{"formula": "ordered Mo0.5W0.5Se2", "sg": "C2/m", "case": "2D slab, 1 layer", "xc": "HSE06@PBE", "calculated direct gap E_g,dir [eV]": 2.061, "experiment": "bulk Mo0.5W0.5Se2 (alloy, P63/mmc): smallest direct gap 1.6 eV (80 K, reflectance)"}
{"formula": "MnFeNi2", "sg": "I-4m2", "case": "(100) surface, 5.2 Å film", "xc": "PBEsol", "remark": "not the ground state", "magnetic moment per atom [μ_B/atom]": 1.86}
{"formula": "IrMo", "sg": "R-3m", "case": "neutral H(i), 32-atom cell, Ir-rich", "xc": "PBE", "remark": "doubtful: it includes the strain energy of another functional's geometry", "energy of formation [eV]": 0.54}
{"formula": "Mo2Ti2CN", "sg": "I-4m2", "case": "neutral Mo(i), 30-atom cell", "xc": "PBEsol", "electronic DOS in a window of about ±0.4 eV centered on the Fermi energy [states/eV per atom]": 0.601}